Calculated properties

Within r2SCAN, tetragonal NbMo3 in P4/mmm is found to have a lattice constant a of 4.505 Å, a lattice constant c of 3.185 Å, a density of 9.784 g/cm³, a mean distance to the nearest neighbour of 2.758 Å and a mean distance from Mo to its 8 nearest neighbours of 2.758 Å. Within r2SCAN, tetragonal Ti2RuZn in P4/mmm (uniaxially strained by +2% along [001]) is found to have a lattice constant a of 3.069 Å, a lattice constant c of 6.342 Å, a density of 7.287 g/cm³, a mean distance to the nearest neighbour of 2.670 Å, a shortest distance from Zn to its first shell of neighbours of 2.725 Å and a longest distance from Zn to its first shell of neighbours of 2.725 Å. orthorhombic Cs2HgClBr3 in Immm was studied in r2SCAN, where its lattice constant a equals 5.522 Å, its lattice constant b equals 5.614 Å, its lattice constant c equals 17.55 Å, its density equals 4.526 g/cm³, its mean distance to the nearest neighbour equals 3.011 Å and its shortest distance from Cl to its first shell of neighbours equals 2.761 Å. rhombohedral Ba2MgB2O6 in R-3m was studied in r2SCAN, where its lattice constant a equals 5.352 Å, its lattice constant c equals 16.57 Å, its density equals 5.050 g/cm³, its mean distance to the nearest neighbour equals 1.698 Å and its mean distance from B to its 3 nearest neighbours equals 1.386 Å. As measured, it has a = 5.343, c = 16.52 Å (diffraction). rhombohedral Li4ZnN2 in R-3m was studied in r2SCAN, where its lattice constant a equals 3.601 Å, its lattice constant c equals 19.08 Å, its density equals 2.817 g/cm³ and its mean distance to the nearest neighbour equals 1.958 Å. montroydite (HgO) in Pnma (+1% biaxial strain in the (001) plane) was studied in HSE06+D3, where its lattice constant a equals 6.715 Å, its lattice constant b equals 5.773 Å, its lattice constant c equals 3.592 Å, its density equals 10.33 g/cm³, its mean distance to the nearest neighbour equals 2.029 Å and its shortest distance from Hg to its first shell of neighbours equals 2.029 Å. In the lab, HgO (Pnma) shows a = 6.613, b = 5.521, c = 3.522 Å (diffraction, on the paper's own axes). In the lab, unstrained HgO (Pnma) shows a density of 11.14 g/cm³ (298 K). Within r²SCAN+D3(BJ), CdI2-type HfS2 (uniaxially strained by -3% along [11-20]) is found to have a lattice constant a of 3.608 Å, a lattice constant c of 5.893 Å, a density of 6.177 g/cm³, a mean distance to the nearest neighbour of 2.516 Å, a shortest distance from S to its first shell of neighbours of 2.516 Å and a longest distance from S to its first shell of neighbours of 2.541 Å. In experiments on unstrained HfS2 (P-3m1), a = 3.635, c = 5.856 Å. In experiments on unstrained HfS2 (hexagonal, P-3m1), the density is 6 g/cm³. Within HSE06, monoclinic ordered CuGaSe1.5Te0.5 in C2 is found to have a lattice constant a of 12.66 Å, a lattice constant b of 5.743 Å, a lattice constant c of 5.771 Å, a density of 5.579 g/cm³, a mean distance to the nearest neighbour of 2.456 Å and a β of the conventional cell of 116.5 °. Within r2SCAN, zinc-blende BeS in F-43m (under 3 GPa pressure) is found to have a lattice constant a of 4.822 Å, a density of 2.434 g/cm³, a mean distance to the nearest neighbour of 2.088 Å, a shortest distance from S to its first shell of neighbours of 2.088 Å, a longest distance from S to its first shell of neighbours of 2.088 Å and a change in volume of -2.869 %. In experiments on BeS (cubic, F-43m) at ambient pressure, the density is 2.36 g/cm³ (298 K). In experiments on BeS (sphalerite, F-43m) at ambient pressure, a = 4.865 Å (298 K). Within r2SCAN, CsCl-type PdCu (biaxially strained by -0.5% in the (111) plane) is found to have a lattice constant a of 2.974 Å, a density of 10.73 g/cm³, a mean distance to the nearest neighbour of 2.570 Å, a shortest distance from Cu to its first shell of neighbours of 2.570 Å, a longest distance from Cu to its first shell of neighbours of 2.590 Å and a strain normal to the (111) plane of 0.365 %. Measurements on unstrained PdCu (Pm-3m) find a = 2.988 Å. orthorhombic Ga4N3As in Pmm2 was studied in r2SCAN, where its lattice constant a equals 3.371 Å, its lattice constant b equals 6.851 Å, its lattice constant c equals 4.731 Å, its density equals 6.016 g/cm³ and its mean distance to the nearest neighbour equals 2.026 Å. tetragonal ordered Mg0.4Zn0.6Te in I-4m2 was studied in r2SCAN, where its lattice constant a equals 4.408 Å, its lattice constant c equals 31.50 Å, its density equals 4.789 g/cm³, its mean distance to the nearest neighbour equals 2.688 Å, its shortest distance from Zn to its first shell of neighbours equals 2.663 Å and its longest distance from Zn to its first shell of neighbours equals 2.666 Å. Within r2SCAN, orthorhombic ordered Hf0.5Zr0.5PtGa2 in Amm2 is found to have a lattice constant a of 6.413 Å, a lattice constant b of 4.230 Å, a lattice constant c of 9.836 Å, a density of 11.69 g/cm³, a mean distance to the nearest neighbour of 2.600 Å and a shortest distance from Zr to its first shell of neighbours of 2.817 Å. Within r2SCAN, YAP (YAlO3) is found to have a lattice constant a of 5.326 Å, a lattice constant b of 7.378 Å, a lattice constant c of 5.180 Å, a density of 5.348 g/cm³ and a mean distance to the nearest neighbour of 1.972 Å. In experiments on YAlO3 (Pnma), a = 3.68 Å (perovskite, cubic or pseudocubic cell, on the paper's own axes) and the density is 5.35 g/cm³ (perovskite, from unit-cell volume). tetragonal ordered In0.6Al0.4N in I-4m2 was studied in r2SCAN, where its lattice constant a equals 3.348 Å, its lattice constant c equals 23.77 Å, its density equals 5.839 g/cm³ and its mean distance to the nearest neighbour equals 2.035 Å. rhombohedral NiAgAl2 in R3m was studied in r2SCAN, where its lattice constant a equals 2.814 Å, its lattice constant c equals 25.53 Å, its density equals 6.273 g/cm³ and its mean distance to the nearest neighbour equals 2.578 Å.